Computed values

hybrid DFT (HSE06) run on W5MoN6 in P3m1 finished: DOS near EF (about ±0.4 eV) = 0.545 states/eV per atom
DFT-PBEsol run on BaZnBiF in P4/nmm finished: lowest zone-center optical phonon frequency (negative if imaginary) = 21.46 1/cm
PET-OMat-S+D3(BJ) (machine-learned potential) run on lutetium sulfide in Pnma finished: mean atomic volume = 19.6 Å3/atom
DFT (LDA) run on CuAlCl4 in I-4 finished: mean atomic volume = 21.8 Å3/atom; vs experiment: CuAlCl4 (Pna21): volume = 25.06 Å³/atom (293 K, diffraction)
hybrid DFT (HSE06) run on YScIn2N4 in R-3m, at 5 GPa finished: calculated minimum direct band gap = 3.351 eV
hybrid DFT (HSE06) run on Al2NP in P3m1 (remark: doubtful: the gap is so narrow that the bands may be inverted) finished: mh* (harmonic average over directions) = 0.410 m0
rSCAN run on Ba4PtP in P2/m finished: DOS near EF (about ±0.2 eV) = 0.636 states/eV per atom
hybrid DFT (HSE06) run on corundum-type vanadium sesquioxide, -3.6% (10-10) biaxial strain, out-of-plane dimension fixed (remark: doubtful) finished: calculated energy gap = 0.83 eV; vs experiment: unstrained V2O3 (phase not stated): band gap = 0.6 eV (approximate, insulating phase below about 150 K)
DFT-PBEsol run on InGa2Al3Sb6 in P3m1 finished: bulk modulus B0 = 50 GPa
DFT-PBEsol run on lanthanum diselenide in Immm, +0.75% (010) biaxial strain (remark: doubtful) finished: orientationally averaged electronic relative permittivity εr,∞ = 7.779, zero-frequency electronic refractive index (directional average) = 2.789
hybrid DFT (HSE06) run on MoC in P21/m finished: DOS near EF (about ±0.4 eV) = 0.385 states/eV per atom, largest normal-mode wavenumber at the simulation cell's Brillouin-zone center = 648.0 1/cm
hybrid DFT (HSE06) run on MnNiPdO6 in P312 finished: calculated energy gap = 2.38 eV
hybrid DFT (HSE06) run on Rb2ZrClI2Br3 in Fmm2 finished: enthalpy of formation = -1.76 eV/atom
DFT (r2SCAN) run on Pt2CuAl in Fm-3m finished: enthalpy of formation = -0.71 eV/atom
DFT-PBEsol run on Cs2HgSnTe4 in I-42m finished: bulk modulus B0 = 16 GPa
AM05 run on NbRuAl in Cmcm finished: enthalpy of formation = -0.35 eV/atom
hybrid DFT (HSE06) run on AgCu2AuSn2 in I4mm, +5.4% shear, axes [110] and [001] finished: DOS near EF (about ±0.2 eV) = 0.270 states/eV per atom, E(ε) − E(0) = 1.748 meV per atom, shear stress σs = 0.655 GPa
hybrid DFT (HSE06) run on TaMo5 in Cmmm, at 10 GPa (remark: without LO-TO splitting) finished: maximum zone-center phonon frequency (no LO-TO splitting) = 304 1/cm
r²SCAN+D4 run on K3AgCl4 in Cmmm finished: lowest zone-center optical phonon frequency (negative if imaginary) = 35.67 1/cm, orientationally averaged electronic relative permittivity εr,∞ = 2.634, zero-frequency electronic refractive index (directional average) = 1.623
MACE-MPA-0 (machine-learned potential) run on LaScNi2Ga2 in P-3m1 finished: mean atomic volume = 18.8 Å3/atom
DFT (LDA) run on BiCuO2 in P6_3/mmc finished: mean atomic volume = 16.6 Å3/atom
BEEF-vdW run on Cs2CoRhS4 in Imm2 (remark: doubtful: it includes the strain energy of another functional's geometry) finished: enthalpy of formation = -0.74 eV/atom
DFT (r2SCAN) run on InLaPt2Al2 in P-3m1 finished: enthalpy of formation = -0.93 eV/atom
DFT-PBEsol run on HfZrMoRh in P4mm, at 3 GPa (remark: without LO-TO splitting) finished: maximum zone-center phonon frequency (no LO-TO splitting) = 220 1/cm
DFT (r2SCAN) run on BeZnGe2As4 in I-4, +6.75% shear, axes [100] and [001] (remark: without LO-TO splitting) finished: maximum zone-center phonon frequency (no LO-TO splitting) = 528 1/cm
AM05 run on CdPb2S3 in Immm finished: mh* (harmonic average over directions) = 0.267 m0
hybrid DFT (HSE06) run on Ca2Nb2O7 in Cmc21, on the lattice of Sr2Nb2O7 finished: calculated energy gap = 4.41 eV; vs experiment: unstrained Ca2Nb2O7 (phase not stated): band gap = 4.3 eV (powder)
DFT-PBEsol run on Rh3PtGa2 in P-3m1, on the lattice of Rh3NiGa2 finished: lowest zone-center optical phonon frequency (negative if imaginary) = 113.2 1/cm
DFT (r2SCAN) run on Pd2AuZn3 in P4/mmm, +1.5% (001) biaxial strain, out-of-plane dimension fixed finished: lowest zone-center optical phonon frequency (negative if imaginary) = 52.90 1/cm
DFT (r2SCAN) run on Cu2CdSiSTe2Se in Cm finished: average electron effective mass = 0.14 m0
hybrid DFT (HSE06) run on H4NF in P63mc, at 6 GPa finished: calculated energy gap = 8.20 eV
hybrid DFT (HSE06) run on CaCo2SiGa in I4mm finished: DOS near EF (about ±0.2 eV) = 0.300 states/eV per atom